Calculated properties

We ran r²SCAN on the (100) surface of YF3 in Pm-3m and found that its ionization potential is 9.4 eV.

When AlLa₄LiO₈ in No. 65 is calculated with HSE, the HSE06 maximum zone-center phonon frequency without the non-analytical term correction is 714 cm^-1.

When InAgMg₁₄ in No. 156 is calculated with r²SCAN, the average volume per atom is 22 Å^3/atom.

We ran r2SCAN+rVV10 on SrSbBr in No. 11 and found that its heat of formation is -1.7 eV/atom.

When GaGeO₃ in No. 15 is calculated with HSE, the theoretical minimum vertical gap between the valence and conduction bands is 3.25 eV and the theoretical Eg^SOC is 3.25 eV.

When OsMg₂Y₃ in No. 65 is calculated with r²SCAN, the heat of formation is -0.2 eV/atom.

When Sr3CdO4 in Pm-3m is calculated with r2SCAN+rVV10, the theoretical EP at the smallest direct gap is 0.47 eV.

We ran HSE on PdMgTe in No. 216 and found that its theoretical electronic band gap is 0.0 eV.

We ran r²SCAN on ZnCd₂Se₃ in No. 44 and found that its a-axis lattice thermal conductivity at 300 K (r2SCAN, phonon BTE) is 5.99 W/(m K), its lattice thermal conductivity along the b axis at 300 K (BTE, r2SCAN) is 5.37 W/(m K), its κL along c at 300 K (r2SCAN-BTE) is 5.67 W/(m K), its mean free path above which phonons carry half of the heat at 300 K (Boltzmann transport, r²SCAN) is 141.7 nm, its κL (avg., isotopically pure, 300 K, r2SCAN-BTE) is 5.77 W/(m K) and its Γ_4ph/Γ_total of heat-carrying phonons at 300 K (r2SCAN, BTE) is 20.1 %. In experiments on ZnCd2Se3 (alloy, P63mc), the thermal conductivity is 2.449 W/(m K) (295 K, photopyroelectric diffusivity and effusivity).

When In₄Nb₂C₅ in No. 166 is calculated with r²SCAN, the ρ is 7.27 g/cm3, the decomposition energy ΔEd (compound minus competing phases) is 824 meV/atom, the cohesive energy per atom is 4.91 eV/atom and the total DOS at the Fermi energy is 0.25 per eV per atom.

We ran GGA-PBEsol on TiInN₂ in No. 166 and found that its bulk elastic modulus is 200 GPa.

When Cu₂YSi₂ in No. 129 is calculated with r²SCAN, the magnetic moment is 0.0 Bohr magnetons per atom.

We ran a photodiode's simulation (drift-diffusion, with HSE06's gap and carriers and r2SCAN's spectrum) on AgCuCdSnS4 in I-4 and found that its photodiode cut-off frequency is 42.91 GHz, its bandwidth-efficiency product is 42.23 GHz and its saturation photocurrent per unit area is 11337.0 A/cm².

We ran phonons alone in r2SCAN, at 300 K on TmRh3C in Pm-3m and found that its conduction-electron mean free path at 300 K calculated with r2SCAN plus any correction for spin-orbit interaction is 51.3 nm and its phonon-limited electrical resistivity at 300 K is 27.15 micro-ohm cm.

When Sr4PdO6 in R-3c is calculated with r2SCAN's bands fitted to HSE06's (with spin-orbit coupling), the Eg used (HSE06+SOC) is 3.32 eV.

We ran r2SCAN, from the optical spectrum on Mn₁₂Ge₅ in No. 155 and found that its Drude plasma frequency is 1.58 eV.

We ran r2SCAN+rVV10 on SnCdCuAgSe₄ in No. 82 and found that its decomposition energy ΔEd (compound minus competing phases) is 10 meV/atom and its cohesive energy per atom is 3.28 eV/atom.

We ran r2SCAN+U on VMg₂O₃ in No. 164 and found that its thermal-conductivity-weighted median phonon mean free path Λ50 at 300 K (Boltzmann transport, r2SCAN with Hubbard U) is 27.3 nm and its r2SCAN+U BTE 4ph share of heat-carrying phonon scattering at T = 300 K is 7.0 %.

When AuRhLaGe₂ in No. 129 is calculated with r2SCAN with the coupling to phonons, the electronic heat capacity coefficient γel (r2SCAN functional) is 8.57 mJ/(mol K²).

We ran r²SCAN on RuCaO₄ in No. 13 and found that its average volume per atom is 12 Å^3/atom.

When BiYLa in No. 129 is calculated with r²SCAN, the average volume per atom is 33 Å^3/atom.

When HfSiO4 in I41/amd (temperature: 300, grain: 20) is calculated with GGA-PBEsol, the lattice thermal conductivity along the most conductive direction at 300 K from the Boltzmann transport equation with PBEsol is 20.94 W/(m K), the average lattice thermal conductivity of the isotopically pure crystal at 300 K (BTE, PBEsol) is 19.60 W/(m K), the four-phonon scattering fraction for heat-carrying phonons at 300 K (BTE, PBEsol) is 3.4 %, the thermal-conductivity-weighted median phonon mean free path Λ50 at 300 K (Boltzmann transport, PBEsol) is 88.0 nm, the κL along a at 300 K (PBEsol, phonon BTE) is 18.75 W/(m K) and the lattice thermal conductivity along the b axis at 300 K from the Boltzmann transport equation with PBEsol is 18.75 W/(m K). In the lab, it shows a thermal conductivity of 13.3 W/(m K) (polycrystal, 97.6% dense, 303 K, laser flash and hot disk).

We ran G₀W₀@r2SCAN on Pt₂Mo in No. 71 and found that its inelastic lifetime τ of 2 eV electrons in the G0W0 approximation is 4.8 fs, its inelastic mean free path of electrons at 2 eV from one-shot GW is 2.6 nm, its inelastic mean free path of electrons at 5 eV from one-shot GW is 1.6 nm, its inelastic lifetime τ of 2 eV holes in the G0W0 approximation is 9.0 fs and its G0W0 hole inelastic mean free path at 2 eV is 3.2 nm.

We ran RPBE against the same mixture relaxed again on AuCa₃N in No. 221 (compare: mixture) and found that its E_RPBE(compound) − E_RPBE(competing-phase mixture) is 23 meV/atom.

We ran r2SCAN+U on V₅O₁₂ in No. 14 and found that its minimum optical vibrational frequency is 41 cm^-1.

We ran r²SCAN on Mg2B in P-3m1 and found that its ρ is 2.07 g/cm3, its decomposition energy ΔEd (compound minus competing phases) is 22 meV/atom and its total DOS at the Fermi energy is 0.27 per eV per atom.

We ran GGA-PBEsol on TiScN₂ in No. 166 and found that its magnetic moment is 0.0 Bohr magnetons per atom.

We ran r2SCAN+rVV10 on Zn3BeTe4 in I-42m (temperature: 300) and found that its κL along c at 300 K (r2SCAN-BTE) is 15.27 W/(m K).

We ran r²SCAN on the (001) surface of Co5B2P in I4/mcm and found that its surface formation energy is 1.8 J m⁻².

We ran r2SCAN+rVV10 on Th₃Sb₂As₂ in No. 199 and found that its ρ is 9.45 g/cm3, its decomposition energy ΔEd (compound minus competing phases) is 46 meV/atom, its cohesive energy per atom is 5.69 eV/atom and its total DOS at the Fermi energy is 0.02 per eV per atom.

When SnAl₂O₅ in No. 2 is calculated with r²SCAN, the ρ is 4.96 g/cm3, the decomposition energy ΔEd (compound minus competing phases) is 128 meV/atom and the cohesive energy per atom is 5.72 eV/atom.

We ran r²SCAN on ZrMgO₃ in No. 161 and found that its ρ is 4.73 g/cm3, its decomposition energy ΔEd (compound minus competing phases) is 48 meV/atom and its cohesive energy per atom is 6.57 eV/atom.